Simulation summary

DFT (r2SCAN) gives Ta3Mo2Bi2 (#139) an average volume per atom of 21.2 Å^3/atom.
DFT (r2SCAN) predicts that Cu4As7TeO24 (#5) has an average volume per atom of 10.3 Å^3/atom.
r2SCAN+D4 predicts that Sc2SeSCl2 (#13) has an average volume per atom of 24.1 Å^3/atom.
DFT (r2SCAN) gives NaInO2 (sodium indate) (#166) an average volume per atom of 12.4 Å^3/atom.
DFT (r2SCAN) gives AcPdTl (#189) an average volume per atom of 26.6 Å^3/atom.
DFT (r2SCAN) gives Zr8O2N7 (#164) an average volume per atom of 12.1 Å^3/atom.
DFT (r2SCAN) gives CaCu3Co4O12 (#204) an average volume per atom of 8.8 Å^3/atom.
r2SCAN+U predicts that Mn2CrSbO6 (#146) has an average volume per atom of 11.3 Å^3/atom. As measured, Mn2CrSbO6 (P21/c) has a volume of 10.63 Å³/atom (300 K, diffraction).
r2SCAN+rVV10 gives LiInOF2 (#62) an average volume per atom of 12.3 Å^3/atom.
DFT (r2SCAN) gives LiCa7Mg16F48 (C2) an average volume per atom of 12.9 Å^3/atom.
DFT (r2SCAN) predicts that W2Mo2C3 (#194) has an average volume per atom of 11.3 Å^3/atom.
DFT (r2SCAN) predicts that Ca3HgO2(O2)2 (C2) has an average volume per atom of 14.7 Å^3/atom.
r2SCAN+rVV10 gives CdSiTe3 (#122) an average volume per atom of 33.5 Å^3/atom.
DFT (r2SCAN) gives Ge11Si5O32 (#65) an average volume per atom of 8.8 Å^3/atom.
DFT (r2SCAN) gives Cs11Sb3O13 (#2) an average volume per atom of 26.7 Å^3/atom.
hybrid DFT (HSE06) predicts that Sc2HfO5 (#63) has an average volume per atom of 13.4 Å^3/atom.